Computed values

## GaAl2N3 [Immm]
HSE results
calculated band gap: 4.12 eV
measured: GaAl2N3 (alloy, P63mc): band gap = 4.87 eV (film, optical transmittance and reflectance)

## GaAuSSe [R3m]
rVV10 results
volume: 24.8 Å³/atom

## Co2C [Pnnm], -2.25% biaxial strain in the (001) plane, other dimensions held
r²SCAN results
mean distance to the nearest neighbour: 1.844 Å
shortest distance from C to its first shell of neighbours: 1.844 Å
longest distance from C to its first shell of neighbours: 1.869 Å

## In3Ca3S3I2Cl [Cm]
HSE results
remark: doubtful: it includes the strain energy of another functional's geometry
energy of mixing from CaInSCl and CaInSI in the R3m structure: -0.400 meV/atom